{"compound": "HgV2O6", "space_group": "C2/m", "method": "r²SCAN+U", "D_calc [g/cc]": 5.84, "energy relative to the most stable decomposition products [meV/atom]": -13}
{"compound": "Ag2CdGeS4", "space_group": "I-4", "system": "(112) surface", "method": "r²SCAN+rVV10", "surface energy γ [J m-2]": 0.65}
{"compound": "Lu11AgTa4O28", "space_group": "P1", "method": "r²SCANh", "volume per atom [A^3/atom]": 12.6}
{"compound": "Mg3AsP", "space_group": "P3m1, no. 156", "method": "r²SCAN+rVV10", "D_calc [g/cc]": 2.95, "energy relative to the most stable decomposition products [meV/atom]": 28, "atomisation energy per atom [eV/atom]": 3.18}
{"compound": "(041)-oriented YSn2Ge surface", "space_group": "Cmcm, no. 63", "method": "r²SCAN", "work function Φ [eV]": 4.21}
{"compound": "AgCu3O4", "space_group": "Cmmm, no. 65", "method": "r²SCAN", "D_calc [g/cc]": 6.42, "energy relative to the most stable decomposition products [meV/atom]": 24, "atomisation energy per atom [eV/atom]": 3.86, "DOS at the Fermi level [per eV per atom]": 0.31}
{"compound": "kyanite (Al2SiO5)", "method": "HSE", "magnetic moment per atom [μB/atom]": 0.00}
{"compound": "ZrTaN", "space_group": "P4/mmm", "method": "r²SCAN", "magnetic moment per atom [μB/atom]": 0.00}
{"compound": "Cu16Zn8GeSi8Te15S16", "space_group": "P1, no. 1", "method": "r²SCANh", "calculated VBM–CBM gap [eV]": 0.55}
{"compound": "KZr2In3", "space_group": "I4/mmm, no. 139", "method": "r²SCAN+rVV10", "D_calc [g/cc]": 5.08, "energy relative to the most stable decomposition products [meV/atom]": 135, "atomisation energy per atom [eV/atom]": 3.71, "DOS at the Fermi level [per eV per atom]": 0.91}
{"compound": "Ba10CuB5N12", "space_group": "P42/m, no. 84", "method": "r²SCAN", "magnetic moment per atom [μB/atom]": 0.00}
{"compound": "TaVSiO7", "space_group": "P213, no. 198", "method": "HSE", "calculated smallest valence-to-conduction band separation at the same k-point [eV]": 4.54}
{"compound": "CsCuMo3O10", "space_group": "P21/m, no. 11", "method": "HSE", "calculated VBM–CBM gap [eV]": 2.11}
{"compound": "MnAl2O5", "space_group": "Cmcm, no. 63", "method": "r²SCAN", "maximum local magnetic moment [μB]": 2.42, "magnetization [T]": 0.00, "FM stabilisation energy against the most favourable competing order [meV per magnetic atom]": -2}
{"compound": "ZnAlSbTe", "space_group": "Pmn21, no. 31", "system": "pH: 7", "method": "a Pourbaix diagram (r²SCAN+rVV10, with tabulated energies of ions and oxides)", "Gibbs free energy relative to the stable Pourbaix phases at 0 V and pH 7 [eV/atom]": 1.08, "atomic fraction lost to dissolution or gas evolution at pH 7 and 0 V (excluding O and H) [%]": 0.00, "volume of O-bearing solid corrosion products normalized to the volume of material consumed (pH 7, 0 V)": 0.3}
{"compound": "CaB3N", "space_group": "P21/c, no. 14", "method": "r²SCAN", "formation energy per atom [eV/atom]": -0.71}